Simulation summary

Zr2TiNi3PdAs4 (space group Pm)
functional: DFT (r2SCAN)
Bader partial charge averaged over Zr sites: 1.62 e
Bader partial charge averaged over Ti sites: 1.44 e
Bader partial charge averaged over Ni sites: -0.16 e
Bader partial charge averaged over Pd sites: -0.61 e
Bader partial charge averaged over As sites: -0.89 e

Nb2Mn3Fe (space group C2)
functional: DFT (r2SCAN)
electric field gradient (EFG) V_zz at niobium nuclei: -2.44 ×10²¹ V/m²
EFG asymmetry (Nb): 0.33
size of the Nb NMR quadrupolar coupling C_Q: 18.9 MHz
max. NQR freq. (Nb): 3.11 MHz
electric field gradient (EFG) V_zz at iron nuclei: -3.54 ×10²¹ V/m²
EFG asymmetry (Fe): 0.18

La3Al2Si3 (space group Cmcm, No. 63)
functional: DFT (r2SCAN)
formation energy from the elements: -0.67 eV per atom

MnP4O12 (space group C2/c, No. 15)
functional: r²SCAN+U
Bader partial charge averaged over Mn sites: 2.15 e
Bader partial charge averaged over P sites: 3.87 e
Bader partial charge averaged over O sites: -1.47 e

CeGa2 (space group P6/mmm)
functional: DFT (r2SCAN)
magnetic moment: 0.35 μ_B/atom
experiment: saturation moment per atom 0.4667 μB

TlCuZrTe2S (space group Cmcm, No. 63)
functional: r²SCAN+rVV10
electric field gradient (EFG) V_zz at zirconium nuclei: -2.77 ×10²¹ V/m²
EFG asymmetry (Zr): 0.51
size of the Zr NMR quadrupolar coupling C_Q: 11.8 MHz
max. NQR freq. (Zr): 3.38 MHz
electric field gradient (EFG) V_zz at tellurium nuclei: 10.0 ×10²¹ V/m²
EFG asymmetry (Te): 0.08

Yb3Co4Ge13 (space group Pm-3n)
functional: DFT (r2SCAN)
Yb 5d projected DOS at the Fermi level (states/eV per Yb atom): 0.26
Yb 4f projected DOS at the Fermi level (states/eV per Yb atom): 1.08
Co 3d projected DOS at the Fermi level (states/eV per Co atom): 0.55
Ge 4s projected DOS at the Fermi level (states/eV per Ge atom): 0.071
Ge 4p projected DOS at the Fermi level (states/eV per Ge atom): 0.33

FrTl2In (space group P21/m)
functional: DFT (r2SCAN)
NN Tl–In separation: 3.13 Å
NN Fr–Tl separation: 3.91 Å